Simulation summary

We ran DFT (r2SCAN) on the (10-1) surface of Cu2CoO5 (C2/c) (remark: on (10−1), nearest to O) and found that its barrier to splitting gaseous H2 in r2SCAN is 0.347 eV and its transition-state energy for splitting H2 in r2SCAN is 0.35 eV.

We ran the study of a defect (r2SCAN+rVV10, against HSE06's band edges) on nickel in an interstitial position (Ni_i) in B2C18O4F12 (P21/c, monoclinic) and found that its defect's formation energy in mid-gap, under the growth that favours it is 3.33 eV and its interstitial's formation energy in mid-gap, from its element is 1.56 eV.

When a (10-13)-oriented surface of Zn3Zr4 (P6/mmm, hexagonal) is calculated with DFT (r2SCAN), the work function is 3.69 eV.

When Sn2O3 (tin sesquioxide) (R-3, rhombohedral) is calculated with hybrid DFT (HSE06), the computed least direct gap is 3.48 eV.

When CdBeGe2P4 (I-4, tetragonal) is calculated with hybrid DFT (HSE06), the computed least direct gap is 2.01 eV and the density is 4.08 g/cm³.

When a (1 1 2)-oriented surface of AlPd5Ge (P4/mmm, tetragonal) is calculated with DFT (r2SCAN), the adsorption energy of whole H2S in r2SCAN is -0.83 eV.

When CoTiSi (P-62m, hexagonal) is calculated with DFT (r2SCAN), the formation energy is -0.74 eV per atom.

When Ru3CoCa2B4 (C2, monoclinic) is calculated with DFT (r2SCAN), the computed band gap is 0.00 eV.

We ran r2SCAN+rVV10 on a neutral vacancy on the zinc sublattice (V_Zn) in Zn3SeS2 (P3m1, trigonal) (Zn-rich limit) and found that its formation energy is 3.60 eV.

We ran revTPSS on Ni7B3 (P63mc, hexagonal) and found that its density is 8.33 g/cm³ and its states at Fermi level is 0.50 per eV per atom.

We ran r2SCAN+rVV10 on WLa6O12 (R-3, rhombohedral) and found that its shear modulus is 55 GPa and its Young's modulus is 146 GPa.

We ran DFT (PBEsol) on orthorhombic chrome carbide and found that its shear modulus is 186 GPa and its Young's modulus is 475 GPa. Experimentally, it has a shear modulus of 182 GPa (polycrystal, ultrasonic interferometry) and a Young's modulus of 373 GPa (orthorhombic, ceramic).

We ran DFT (r2SCAN) on GaPt2Sr3 (Cmcm, orthorhombic) and found that its density is 7.08 g/cm³, its energy above competing phases is 20 meV/atom, its cohesive energy is 4.07 eV/atom and its states at Fermi level is 0.49 per eV per atom.

When ZnSrSb2 (Pnma, orthorhombic) is calculated with DFT (r2SCAN), the shear modulus is 24 GPa and the Young's modulus is 61 GPa.

When a (0 1 1)-oriented surface of Ga9Ni2Y3 (Immm, orthorhombic) (NM calculation) is calculated with DFT (r2SCAN), the work function is 4.09 eV.

We ran DFT (r2SCAN) on ScAgSe2 (P-3m1, trigonal) and found that its density is 5.91 g/cm³, its energy above competing phases is -1 meV/atom and its cohesive energy is 4.27 eV/atom. In the lab, ScAgSe2 (orthorhombic, AgErSe2 type, P212121) shows a density of 5.33 g/cm³ (X-ray density).